Measurements on unstrained MnNi (Pm-3m) find a volume of 13.23 Å³/atom (diffraction). With MEAM (force field), we obtain for B2 MnNi in No. 221 (uniaxial strain ∥ [001]: -1%) a cell volume per atom of 12 Å³/atom.

In the lab, FeNi (P4/mmm) at ambient pressure shows a volume of 11.49 Å³/atom (diffraction). With GGA-PBEsol, we obtain for L10 FeNi in P4/mmm (at 8 GPa) a cell volume per atom of 10 Å³/atom.

With HSE, we obtain for FeTaSc<sub>2</sub> in No. 44 a cell volume per atom of 18 Å³/atom.

With r²SCAN, we obtain for AlIn<sub>4</sub>P<sub>4</sub>Sb in No. 44 a cell volume per atom of 26 Å³/atom.